{"formula": "In1 Li1 Te2", "sg": "Fd-3m, No. 227", "xc": "r2SCAN", "remark": "doubtful", "DOS within ~0.4 eV of EF [states/eV per atom]": 0.148}
{"formula": "Ge2 Ni3 Pt1 Si2", "sg": "Pm, No. 6", "case": "biaxial ε∥ = -1%, (001) plane", "xc": "PBE", "atomic volume [Å3/atom]": 13.7}
{"formula": "anatase HfO2", "case": "biaxial ε∥ = +0.5%, (001) plane", "xc": "r2SCAN", "lowest ω_opt(Γ) (< 0 if imaginary) [1/cm]": 119.2}
{"formula": "cubic RbCdF3", "sg": "Pm-3m, No. 221", "xc": "LDA+U", "bulk modulus [GPa]": 75, "experiment": "bulk modulus = 61.4 GPa (adiabatic)"}
{"formula": "quartz (SiO2)", "sg": "P3121, No. 152", "case": "biaxial ε∥ = +1.5%, (0001) plane", "xc": "non-SCC DFTB (tight binding)", "atomic volume [Å3/atom]": 12.7, "experiment": "unstrained SiO2 (P3221): volume = 12.56 Å³/atom (298 K, diffraction)"}
{"formula": "ZrRuN2", "sg": "R-3m", "case": "-2% biaxial strain in the (0001) plane", "xc": "PBE", "computed minimum direct band gap [eV]": 0.603}
{"formula": "cubic perovskite SrTiO3", "xc": "PBEsol", "lowest ω_opt(Γ) (< 0 if imaginary) [1/cm]": -58.85}
{"formula": "Ca2 O6 Ta1 Ti1", "sg": "Fm-3m, No. 225", "case": "lattice parameters set to Sr2TaTiO6 values", "xc": "r2SCAN", "total DOS at the Fermi energy [states/eV per atom]": 0.220}
{"formula": "Mn3 Sn2 V3", "sg": "P-6m2, No. 187", "case": "+1.6% biaxial (0001) strain at constant perpendicular cell length", "xc": "PET-OMat-S (machine-learned potential)", "E(ε) − E(0) [meV/atom]": 4.985, "average in-plane normal stress (+ tensile, − compressive) [GPa]": 3.271}
{"formula": "As1 Ga3 P2", "sg": "P3m1, No. 156", "xc": "PBEsol", "atomic volume [Å3/atom]": 20.9}
{"formula": "Os1 Sb2", "sg": "Pnnm, No. 58", "case": "-1% [100] uniaxial strain", "xc": "r2SCAN", "hole effective mass mh* harmonically averaged over directions [m_0]": 0.432, "E(ε) − E(0) [meV/atom]": 1.519, "σ (uniaxial, tension positive) [GPa]": -2.232}
{"formula": "rutile MoO2", "case": "+2.4% [001] uniaxial strain", "xc": "PBE", "maximum atom-resolved spin moment [Bohr magnetons]": 1.142, "E(ε) − E(0) [meV/atom]": 6.751, "σ (uniaxial, tension positive) [GPa]": 8.097}